Simulation summary

With MACE-MPA-0 (machine-learned potential), we obtain for PFeNi2O6 (space group R3) (remark: without LO-TO splitting) a highest zone-center phonon of 732 cm-1.
Calculations on TiMoIrAg (space group Pmm2) with PET-OMat-S (machine-learned potential) (remark: without LO-TO splitting) yield a highest zone-center phonon of 248 cm-1.
With SevenNet-0 (machine-learned potential), we obtain for Pd3Au2CoSn2 (space group No. 25) (remark: not the ground state; without LO-TO splitting) a highest zone-center phonon of 154 cm-1.
In experiments on SnO2 (P42/mnm), the highest zone-centre phonon is 773 cm⁻¹ (rutile (cassiterite), Raman). With DFT (PBEsol), we obtain for rutile tin dioxide (space group No. 136) (remark: without LO-TO splitting) a highest zone-center phonon of 733 cm-1.
Calculations on SnGeO4 (space group Cmmm) (+1.6% uniaxial strain along [100], other dimensions held) with DFT (PBE) (remark: without LO-TO splitting) yield a highest zone-center phonon of 729 cm-1.
Calculations on NaSc2NbO6 (space group No. 99) with SevenNet-l3i5 (machine-learned potential) (remark: without LO-TO splitting) yield a highest zone-center phonon of 806 cm-1.
With SevenNet-0 (machine-learned potential), we obtain for TiAgAl2 (space group P4/mmm) (at 3 GPa) (remark: without LO-TO splitting) a highest zone-center phonon of 296 cm-1.
With PET-OMat-S (machine-learned potential), we obtain for FePtNi2 (space group No. 51) (remark: without LO-TO splitting) a highest zone-center phonon of 244 cm-1.
Measurements on unstrained Te (trigonal, P3121) find a highest zone-centre phonon of 140 cm⁻¹ (300 K, Raman scattering). With PBE+D4, we obtain for trigonal tellurium (space group No. 152) (ε_biax = -1% in the (0001) plane) (remark: without LO-TO splitting) a highest zone-center phonon of 135 cm-1.
Calculations on Ba2SrRu3O9 (space group P4/mmm) with MACE-MPA-0 (machine-learned potential) (remark: without LO-TO splitting) yield a highest zone-center phonon of 593 cm-1.
Experimentally, RbI (Fm-3m) has a highest zone-centre phonon of 76 cm⁻¹ (film, far-infrared transmission). Calculations on CsCl-type rubidium iodide (space group No. 221) with r2SCAN meta-GGA (remark: without LO-TO splitting) yield a highest zone-center phonon of 63 cm-1.
With DFT (PBE), we obtain for CuAu-ordered In0.5Ga0.5Sb (space group No. 115) (remark: without LO-TO splitting) a highest zone-center phonon of 191 cm-1.